DFT results

CdMg3S2Te2 (Pm), ε_biax = -1.5% in the (001) plane
functional: r2SCAN
remark: without LO-TO splitting
maximum zone-center phonon frequency (no LO-TO splitting): 353 1/cm

Mo2Ag2Cu (I4mm), at 8 GPa
functional: EAM (force field)
remark: doubtful: it relaxed to a cell whose proportions differ from the given one's by over 8%; without LO-TO splitting
maximum zone-center phonon frequency (no LO-TO splitting): 234 1/cm

V3CuN (Pm-3m)
functional: PET-OMat-S (machine-learned potential)
remark: without LO-TO splitting
maximum zone-center phonon frequency (no LO-TO splitting): 757 1/cm

Rh3Ir (Pm-3m), uniaxial strain ε = +1.5% along [001]
functional: HSE06
remark: without LO-TO splitting
maximum zone-center phonon frequency (no LO-TO splitting): 236 1/cm

B1 gallium mononitride, ε_biax = +3% in the (110) plane
functional: PBEsol
remark: without LO-TO splitting
maximum zone-center phonon frequency (no LO-TO splitting): 218 1/cm
expt.: unstrained GaN (F-43m): highest zone-centre phonon = 552 cm⁻¹

Y2HfTi3Ir4 (C222), uniaxial strain ε = -1.6% along [100]
functional: PBEsol
remark: without LO-TO splitting
maximum zone-center phonon frequency (no LO-TO splitting): 334 1/cm

SrCa2Al (P4mm)
functional: HSE06
remark: without LO-TO splitting
maximum zone-center phonon frequency (no LO-TO splitting): 204 1/cm

MnTeF (P3m1), lattice parameters set to MnSeF values
functional: r2SCAN+rVV10
remark: without LO-TO splitting
maximum zone-center phonon frequency (no LO-TO splitting): 293 1/cm